Computed values

Within DFT-r2SCAN, Ni2 Pt2 Rh1 [I4mm, No. 107] is found to have a mass density of 15.23 g cm⁻³, a cohesive energy (E_coh) of 5.30 eV/atom and a DOS(EF) of 0.954 per eV per atom.
Pd3 Tl1 [Pm-3m, No. 221] was studied in r²SCAN+rVV10, where its cell volume per atom equals 16.3 Å³/atom. When Pd3 Tl1 (I4/mmm) is measured, the volume is 16.11 Å³/atom (diffraction).
Ba6 O12 Te1 [R-3, No. 148] was studied in DFT-r2SCAN, where its formation enthalpy equals -2.15 eV/atom.
Cs1 P2 Pt2(1 1 -1) surface [C2/m, No. 12] was studied in DFT-r2SCAN, where its surface energy γ equals 0.37 J m-2.
Si: silicon with 1 B and 2 P added, and 2 Si removed, in charge state +1, structure 191b1f was studied in PBEsol, where its energy difference ΔE with respect to the starting configuration equals -1.42 eV.
Within DFT-r2SCAN, Ac1 Ba1 P2 Pd2 [P2_1, No. 4] is found to have a mass density of 7.51 g cm⁻³, an energy above the lowest-energy combination of other phases of 74 meV atom⁻¹, a cohesive energy (E_coh) of 4.60 eV/atom and a DOS(EF) of 0.58 per eV per atom.
NaCl-type ZnS was studied in a fit to the RPA's screening (on r²SCAN's bands), where its screening wavenumber equals 1.36 Å⁻¹.
Ba2 Ce4 Rh11 [R-3m, No. 166] (spin-paired calculation) was studied in DFT-PBE, where its mass density equals 9.29 g cm⁻³, its cohesive energy (E_coh) equals 5.47 eV/atom and its DOS(EF) equals 1.26 per eV per atom.